Simulation summary

r2SCAN+rVV10 predicts that CsCuO [I4/mmm] has a total magnetic moment per atom of 0.00 μB per atom.
r²SCAN predicts that Sr3GaO [Pm-3m] has a shear modulus μ of 29 GPa and a tensile modulus of 72 GPa.
r²SCAN predicts that V7Ga [I4/mmm] (non-spin-polarized) has an average volume per atom of 13.4 A^3/atom.
HSE06 predicts that CaMg2N2 [P-3m1] has a theoretical direct gap Eg^dir of 3.30 eV. In experiments on it, the band gap is 3.2 eV (trigonal P-3m1, powder, 300 K, diffuse reflectance).
the study of doping limits (r2SCAN, against HSE06's band edges) predicts that CdAlON [Pca2_1] has an EC − EF at the n-type doping limit of -0.17 eV, a lowest Fermi level attainable by p-type doping, referenced to the VBM of 2.28 eV and a lesser of the p-type doping limit above EV and the n-type doping limit below EC of -0.17 eV.
r²SCAN gives ZrCuSn [Pnma] a shear modulus μ of 57 GPa and a tensile modulus of 149 GPa.
r2SCAN+rVV10 gives Cu2MgSnTe4 [I-42m] a mass density of 5.49 g/cm³, a ΔE vs. competing phases of 28 meV/atom and an atomisation energy per atom of 3.30 eV atom⁻¹.
r²SCAN gives a neutral missing Sr atom (VSr) in SrCaAg [C2/m] (μ_Sr at the Sr-rich limit) a ΔEf of 1.64 eV.
r²SCAN gives La5Cu6 [Cmmm] a degree of elongation of the equilibrium particle shape of 1.08, a Wulff shape flatness of 1.324, a fractional area of the dominant set of symmetry-equivalent faces on the Wulff polyhedron of 41 %, an area-averaged γ of the equilibrium crystal shape (ECS) of 0.84 J m-2, an E_form (5 nm NP) of 0.013 eV atom⁻¹ and a sphericity of the Wulff shape of 0.90.
the study of doping limits (r2SCAN, against HSE06's band edges) predicts that SrCu2GeSe4 [Ama2] has an EC − EF at the n-type doping limit of 0.87 eV and a lowest Fermi level attainable by p-type doping, referenced to the VBM of -0.06 eV.
r²SCAN predicts that MgTa2O6 [P4_2/mnm] has a depth of the electron polaron state below the conduction band minimum of 1.51 eV and a self-trapping energy EST for electrons of 0.32 eV.
r2SCAN+rVV10 predicts that Sc2Zn3Al3 [Pmmm] has an enthalpy of formation of -0.40 eV atom⁻¹.
r²SCAN gives B at an interstitial site (B_i) in MoN2 [P-6m2] a relaxation volume of one B interstitial of 11.7 Å3 and a total magnetic moment of the cell with one extra B atom relative to the pristine cell of 1 μ_B.
r²SCAN gives Sr2ZnSi [Amm2] a mass density of 3.75 g/cm³, a ΔE vs. competing phases of 46 meV/atom, an atomisation energy per atom of 2.81 eV atom⁻¹ and an electronic density of states at the Fermi level N(EF) of 0.37 per eV per atom.
r²SCAN gives Sm8Pd7PbSb16 [I-4m2] a shear modulus μ of 30 GPa and a tensile modulus of 80 GPa.
r²SCAN predicts that the (100) surface plane of AgIn5S8 [F-43m] has an E_surf of 0.38 J m-2.
r²SCAN gives CaGe [Cmcm] a total magnetic moment per atom of 0.00 μB per atom.
a hybrid's calculation of manganese's light (HSE06 ΔSCF on r2SCAN+U's structure, scaled to measurement) gives corundum-type Mg4Ta2O9 a Mn²⁺ emission energy of 1.645 eV.
r2SCAN+rVV10 gives Al2Te2Se [Cc] a mass density of 4.31 g/cm³, a ΔE vs. competing phases of 20 meV/atom and an atomisation energy per atom of 3.70 eV atom⁻¹.
r2SCAN+rVV10 predicts that Ho3Te2Se2 [C2/m] has an enthalpy of formation of -1.91 eV atom⁻¹.
HSE06 gives Ni3O2(BO3) [Pbam] a theoretical band-gap energy of 1.50 eV.
r²SCAN gives interstitial F in Ba4HfO6 [R-3c] an Eb of one added F atom of 2.27 eV, a relaxation volume of one F interstitial of 14.1 Å3 and a total magnetic moment of the cell with one extra F atom relative to the pristine cell of 1 μ_B.
r2SCAN+rVV10 gives the (101) surface of Zn2Si2AsP3 [C2] an E_surf of 1.10 J m-2.
the study of a defect (r2SCAN, against HSE06's band edges) gives Co at an interstitial site (Co_i) in Al5C3N [P6_3/mmc] a mid-gap defect formation energy in the most favourable chemical-potential limit of 3.16 eV and a ΔEf of the interstitial (EF at mid-gap, μ of the pure element) of 2.47 eV.
r2SCAN+U+rVV10 predicts that the (101) surface of Zr2WO6 [C2/m] has an E_surf of 1.29 J m-2.
LDA gives a dilute Co impurity in Ti2InN MAX phase a dissolution energy of cobalt of 0.27 eV, a solution energy of Co at the solubility limit of 0.78 eV and a ΔV_rel(Co) of -6.6 Å3.
r2SCAN+rVV10 predicts that the (103) surface plane of La3Ga4Ge4 [P2/m] has a vacuum work function of 3.79 eV.
RPA, on RPBE's structures predicts that the (111) surface plane of L12 Pt3In has a RPA adsorption energy of CO of -1.37 eV.
r2SCAN+rVV10 gives InPaO4 [I4_1/amd] a theoretical band-gap energy of 2.88 eV.
r²SCAN predicts that HgBiSb [P3m1] has a mass density of 9.22 g/cm³, a ΔE vs. competing phases of 56 meV/atom, an atomisation energy per atom of 1.72 eV atom⁻¹ and an electronic density of states at the Fermi level N(EF) of 0.28 per eV per atom.
r²SCAN gives SrZr(BO3)2 [R-3] a mass density of 4.02 g/cm³, a ΔE vs. competing phases of -3 meV/atom and an atomisation energy per atom of 6.86 eV atom⁻¹.
r²SCAN predicts that Ir6Al19 [C2/m] has a mass density of 6.99 g/cm³, a ΔE vs. competing phases of 35 meV/atom, an atomisation energy per atom of 5.12 eV atom⁻¹ and an electronic density of states at the Fermi level N(EF) of 0.20 per eV per atom.